r2SCAN+U run on WTc2O6 [P42/mnm, no. 136], no spin finished: average volume per atom = 10.7 Å³ per atom
r2SCAN meta-GGA run on Be3CrMo2N6 [Cm, no. 8] finished: average volume per atom = 8.4 Å³ per atom
r2SCAN meta-GGA run on Ti7MnAl24 [P4mm, no. 99] finished: average volume per atom = 15.5 Å³ per atom
r2SCAN meta-GGA run on LaFeN2 [I-42d] finished: average volume per atom = 14.3 Å³ per atom
r2SCAN meta-GGA run on W2CuSn [F-43m] finished: average volume per atom = 16.1 Å³ per atom
r2SCAN meta-GGA run on In5C3 [P-1, no. 2] finished: average volume per atom = 20.9 Å³ per atom
r2SCAN meta-GGA run on Mn3CrTe6 [P-31c] finished: average volume per atom = 26.3 Å³ per atom
r2SCAN meta-GGA run on lithium iron arsenide [P4/nmm, no. 129] finished: average volume per atom = 15.7 Å³ per atom; vs observed: volume = 14.94 Å³/atom (100 K, diffraction)
HSE06 hybrid DFT run on Al4GeO8 [P21/c] finished: average volume per atom = 8.6 Å³ per atom
r2SCAN meta-GGA run on Ni3IrO6 [R3, no. 146] finished: average volume per atom = 9.7 Å³ per atom
r2SCAN meta-GGA run on Hf2W7Bi [P4/mmm, no. 123] finished: average volume per atom = 18.3 Å³ per atom
rev-vdW-DF2 run on NO2 [Pnma] finished: average volume per atom = 12.5 Å³ per atom; vs observed: NO2 (P21/c): volume = 13.54 Å³/atom (228 K, diffraction)
r2SCAN+rVV10 run on Tl2MgSnTe4 [P2/m, no. 10] finished: average volume per atom = 31.1 Å³ per atom
r2SCAN+rVV10 run on WRh3As5 [C2/m, no. 12] finished: average volume per atom = 17.1 Å³ per atom
r2SCAN meta-GGA run on Ba2LuO3(O2) [Pmn21, no. 31] finished: average volume per atom = 17.0 Å³ per atom
r2SCAN meta-GGA run on NaZnAl2N3 [Pbca, no. 61] finished: average volume per atom = 11.5 Å³ per atom
r2SCAN meta-GGA run on MgCo3Zn2 [P6/mmm] finished: average volume per atom = 13.9 Å³ per atom
r2SCAN+U run on PrEuTiO4 [P21, no. 4] finished: average volume per atom = 14.0 Å³ per atom
r2SCAN meta-GGA run on FePd6Pt [Fm-3m, no. 225] finished: average volume per atom = 14.7 Å³ per atom
r2SCAN meta-GGA run on Y3Fe4Ge2Si4 [Cmmm, no. 65] finished: average volume per atom = 16.7 Å³ per atom
r2SCAN meta-GGA run on GaZr2MoN5 [P1, no. 1] finished: average volume per atom = 12.3 Å³ per atom
r2SCAN+rVV10 run on Sc3Si4Bi3 [P2/m, no. 10] finished: average volume per atom = 22.9 Å³ per atom
r2SCAN meta-GGA run on BaBiCuF7 [P21/c, no. 14] finished: average volume per atom = 16.1 Å³ per atom
r2SCAN+rVV10 run on AgAuO2H2 [P1, no. 1] finished: average volume per atom = 11.6 Å³ per atom